| Crystal | Space group | System | Theory | Calculated band gap Eg [eV] | measured |
|---|---|---|---|---|---|
| Al3 Co1 Cu2 Hf1 Li1 Sc1 | Pm, #6 | - | HSE | 0.00 | - |
| C3H9ISn | P21/m | at 1.5 GPa | HSE06+D3(BJ) | 4.68 | - |
| Cd2 Hg2 S1 Te3 | P3m1, #156 | (0001) in-plane biaxial strain of +1% | PBE0-1/3+SOC | 1.09 | - |
| Ge2 Ru1 V5 | P-4m2, #115 | uniaxially strained by -2.4% along [100], zero transverse strain | GGA-PBEsol | 0.00 | - |
| Bi9 S2 Se4 | P-1, #2 | - | BEEF-vdW | 0.00 | - |
| Ti4Ir2Si3Ge | Cm | - | GGA-PBEsol | 0.00 | - |
| MoTe2 | P63mc | on the lattice of TiTe2 | HSE | 0.28 | unstrained MoTe2 (2H, P63/mmc): band gap = 0.88 eV (300 K, infrared measurement at ambient conditions) |
| α-MoB | - | uniaxially strained by -4.5% along [001], zero transverse strain | GGA-PBEsol | 0.00 | unstrained MoB (α, I41/amd): band gap = 0 eV (metallic, no gap) |
| Sc2VAsO8 | Amm2 | +1.5% biaxial strain in the (001) plane | HSE | 4.93 | - |
| Bi1 In1 | I4/m, #87 | - | r2SCAN-L | 0.00 | - |
| BP | P63/mmc | -0.75% biaxial strain in the (0001) plane | HSE | 1.14 | unstrained BP (zinc blende, F-43m): band gap = 2.0 eV |
| La2 Nb1 O8 Ta1 | C2, #5 | - | vdW-DF-C09 | 3.61 | - |